formula	symmetry	case	experiment	theory	calculated E<sub>g</sub> (direct) [eV]
MgSnN2	P3m1	-	MgSnN2 (alloy, Fm-3m): band gap = 2.3 eV	DFT-HSE06	0.735
KI (potassium iodide)	-	nanosheet, on the lattice of TlI	-	PW91	4.008
LiAsZr2O6	P4/mmm	on the lattice of LiSbZr2O6	-	mBJ	1.843
PbHfO3	Pbam	+1% uniaxial strain along [010], other dimensions held	unstrained PbHfO3 (perovskite, Pbam): band gap = 3.4 eV (optical measurement)	HSE06@PBE	3.752
ordered Sn<sub>0.5</sub>Ge<sub>0.5</sub>O	Aem2, #39	-	-	DFT (LDA)	2.062
B<sub>2</sub>NP	P-6m2, #187	at 4 GPa	-	DFT-HSE06	0.724
CdZnS2	Cm	+5.4% shear strain between [100] and [010]	-	PBE0@PBE	3.204
ScAlGa2N4	R3m	+1.6% biaxial strain in the (0001) plane	-	vdW-DF	1.900
PbGe<sub>2</sub>SiO<sub>8</sub>	Cmmm, #65	on the lattice of SnGe2SiO8	-	HSE06@PBE	3.048
Ca<sub>2</sub>SbTaO<sub>6</sub>	I4/m, #87	at 2 GPa	-	HSE03	2.373
Bi<sub>4</sub>PO<sub>4</sub>I	C2/m, #12	-	-	PBE+D3(BJ)	0.466
ordered AlSe<sub>0.5</sub>S<sub>0.5</sub>	P-3m1, #164	-	-	GW (G0W0@PBE)	3.286
beta-TaNO	P21/c	+0.8% biaxial strain in the (010) plane	unstrained TaNO (P21/c): smallest direct gap = 2.67 eV (powder, optical)	DFT-PBE	2.160
wurtzite aluminium nitride	-	-	band gap = 6.2 eV (wurtzite, 298 K)	rSCAN	4.949
ScAl3N4	P-43m	on the lattice of GaAl3N4	-	DFT-PBE	3.775
tetragonal rutile tin(IV) oxide	-	-	band gap = 3.6 eV (300 K, optical)	GW (G0W0@PBE)	2.476
ordered MoSe<sub>0.75</sub>Te<sub>1.25</sub>	Pm, #6	-2% biaxial strain in the (001) plane	-	HSE06@PBE	1.226
27R-carborundum	R3m, #160	-	SiC (cubic, F-43m): smallest direct gap = 6.0 eV (300 K)	DFT-PBEsol	3.082
ZnSnBr<sub>6</sub> (zinc tin bromide)	-	nanosheet, +1% biaxial strain in its plane	-	RPBE+D3	2.032
SrBi2Ta2O9	I4/mmm	-1% biaxial strain in the (001) plane	unstrained SrBi2Ta2O9 (Cmc21): band gap = 3.94 eV (photoconductivity)	DFT-PBEsol	2.557
SnSi<sub>5</sub>Ge<sub>6</sub>	Cm, #8	-2.4% uniaxial strain along [100]	-	DFT-PBE	0.204
Bi<sub>2</sub>BrICl<sub>4</sub>	-	nanosheet, +1.5% biaxial strain in its plane	-	HSE06@PBE	3.908
Ge3Si5	Cmm2	+1.6% uniaxial strain along [010], other dimensions held	-	PBE0@PBE	1.496
As<sub>2</sub>S<sub>3</sub> (arsenious sulfide)	-	nanosheet	-	DFT-PBEsol	1.960
HfTeF<sub>2</sub>	P4/mmm, #123	+2% biaxial strain in the (001) plane	-	B3LYP	1.116
Ba<sub>3</sub>ZrHf<sub>2</sub>O<sub>9</sub> (barium zirconium hafnium oxide)	P4/mmm, #123	-3% uniaxial strain along [001]	-	HSE06@PBE	5.254
HfCl<sub>4</sub> (hafnium(IV) chloride)	P2/c, #13	-	-	DFT (LDA)	3.798
beta-NaFeO2-type magnesium silicon nitride	-	on the lattice of MnSiN2	MgSiN2 (Pna21): smallest direct gap = 6.35 eV (film, optical transmittance)	DFT-r2SCAN	5.044
Ba2YNbO6	Fm-3m	+3.6% shear strain between [110] and [001]	unstrained Ba2YNbO6 (Fm-3m): band gap = 3.8 eV (powder, diffuse reflectance)	DFT-PBEsol	2.930
KNaGa<sub>2</sub>Te<sub>4</sub> (potassium sodium gallium telluride)	I422, #97	-	-	DFT-HSE06	1.324
Ca3Zn6As3BiP2	P31m	-1.6% uniaxial strain along [11-20]	-	DFT-PBE	0.348
GaAlPSb	I2<sub>1</sub>2<sub>1</sub>2<sub>1</sub>, #24	+1.8% shear strain between [100] and [001]	-	PBE0@PBE	1.628